Simulation summary

Within PBEsol, rock-salt SrSe in Fm-3m is found to have a static dielectric constant of 11.5. In experiments on it, the static permittivity is 8.5.
Within PBEsol, strontium titanium oxide (SrTiO3) in P4mm (at 20 GPa) (remark: doubtful) is found to have a static dielectric constant of 108.7. In the lab, SrTiO3 (perovskite, Pm-3m) at ambient pressure shows a static permittivity of 300 (298 K).
Within PBE, InAlN2 in R3m (remark: doubtful) is found to have a static dielectric constant of 11.6.
Within PBEsol, Sn2GeSiO8 in Cmm2 is found to have a static dielectric constant of 14.4.
Li8PbO6 in R-3 (+6.75% shear strain between [1-100] and [0001]) was studied in PBEsol, where its static dielectric constant equals 12.3.
ZrSiO4 in I41/amd was studied in PBEsol, where its static dielectric constant equals 12.6. Measurements on ZrSiO4 (I41/amd) find a static permittivity of 12 (zircon, 293 K).
Ag2MgC2O6 in R-3 was studied in PBEsol, where its static dielectric constant equals 9.6.
cubic boron nitride (at 6 GPa) was studied in PBE, where its static dielectric constant equals 6.9. Experimentally, BN (F-43m) at ambient pressure has a static permittivity of 7.1 (300 K, infrared reflectivity).
matlockite-type BaFI was studied in PBE, where its static dielectric constant equals 10.5. Experimentally, it has a static permittivity of 8.8.
AlGaInP3 in P3m1 was studied in PBEsol (remark: doubtful), where its static dielectric constant equals 12.5.
sinoite (disilicon dinitride oxide) (-1% biaxial strain in the (100) plane) was studied in PBEsol, where its static dielectric constant equals 6.2. Experimentally, Si2N2O (Cmc21) has a static permittivity of 6.1 (ceramic, sintered with lithium oxide additive).
Within PBE+D3(BJ), ordered Hf0.5Ti0.5Cl4 in P2 (+3% uniaxial strain along [001], other dimensions held) is found to have a static dielectric constant of 6.0.
ordered Mg0.5Zn0.5O in R-3m (-1.5% uniaxial strain along [0001]) was studied in PBEsol, where its static dielectric constant equals 15.6.
Janus SnSSe in P3m1 (at 2 GPa) was studied in PBE+D3(BJ) (remark: doubtful), where its static dielectric constant equals 19.9.
Within PBE+D3(BJ), palladium thiophosphate (Pd3P2S8) in P-3m1 (+3% uniaxial strain along [1-100], other dimensions held) is found to have a static dielectric constant of 7.8.
AlN in F-43m (-0.75% uniaxial strain along [111]) was studied in PBE+D4, where its static dielectric constant equals 8.3. Experiment gives AlN (F-43m) a static permittivity of 8.07 (film, from the ellipsometric dielectric function).
InSc2YN4 in I-4m2 (+1.5% biaxial strain in the (001) plane, other dimensions held) was studied in r2SCAN (remark: doubtful), where its static dielectric constant equals 114.5.
ThO2 in Fm-3m (-1% biaxial strain in the (001) plane) was studied in r2SCAN, where its static dielectric constant equals 19.6. When unstrained ThO2 (Fm-3m) is measured, the static permittivity is 18.9 (298 K, at 300 kHz).
Within PBEsol, rock-salt barium monotelluride (+3.6% uniaxial strain along [001]) is found to have a static dielectric constant of 14.1.
hexagonal zinc(II) sulfide (started as wurtzite) was studied in PBE, where its static dielectric constant equals 9.2. Experimentally, ZnS (sphalerite, F-43m) has a static permittivity of 8.3 (mineral).
TiPbSr2O6 in I4/m was studied in PBEsol, where its static dielectric constant equals 42.9.
Within PBE, HCdOBr in P6_3mc (on the lattice of HCdOCl) is found to have a static dielectric constant of 9.3.
copper monobromide-IV (+2.25% biaxial strain in the (001) plane, other dimensions held) was studied in PBE+D3(BJ) (remark: doubtful: a control may not isolate what it is meant to, or may not be quite as described), where its static dielectric constant equals 11.7. Experimentally, unstrained CuBr (γ, F-43m) has a static permittivity of 7.9 (298 K).
ordered Mg0.75Zn0.25O in P4/mmm (-3.6% uniaxial strain along [001]) was studied in PBE, where its static dielectric constant equals 14.6.